Computed values

Formula & Symmetry & System & Functional & Volume per atom [Å3/atom] & observed \\
\hline
Cu2CdGeTe4 & I-4, no. 82 & - & GGA-PBE & 29.6 & - \\
HfGeO4 & Cmmm & - & r²SCAN & 11.0 & HfGeO4 (I41/a): volume 10.34 Å³/atom (diffraction) \\
ordered PbHf0.5Ti0.5O3 & P4mm, no. 99 & +0.75% biaxial strain in the (100) plane & GGA-PBE & 14.0 & - \\
In4TeSeS2 & R3m & - & PBE+D4 & 29.0 & - \\
InAuN2 & R-3m, no. 166 & - & GGA-PBEsol & 12.4 & - \\
Zn2Al5 & C2/m, no. 12 & +1.5% biaxial strain in the (001) plane & r²SCAN & 15.9 & - \\
Er3Mn4Al4 & Immm, no. 71 & - & GGA-PBE & 18.2 & - \\
ZrTiO4 & Pmn21 & -0.5% biaxial strain in the (001) plane & PET-OMat-S (machine-learned potential) & 11.8 & - \\
Ag2AuSn & P3m1, no. 156 & - & GGA-PBEsol & 18.9 & - \\
CsSc3Au2Te6 & C2/m, no. 12 & - & DFT-LDA & 28.8 & - \\
VTa2NbO8 & Cmm2 & -1% biaxial strain in the (001) plane & SevenNet-0 (machine-learned potential) & 12.0 & - \\
rutile (TiO2) & - & - & vdW-DF & 10.9 & volume 10.40 Å³/atom (diffraction) \\
Ge3Si3N8 & R3 & -1.2% biaxial strain in the (0001) plane & MACE-MPA-0+D3(BJ) (machine-learned potential) & 10.4 & - \\
berthierite (FeSb2S4) & - & - & PET-OMat-S (machine-learned potential) & 20.4 & volume 21.65 Å³/atom (diffraction) \\
RuNiGa2 & P4/mmm, no. 123 & - & revPBE & 13.6 & - \\
Zr2Si & I4/mcm & - & PET-MAD-S 1.6 (machine-learned potential) & 19.6 & volume 19.29 Å³/atom (diffraction) \\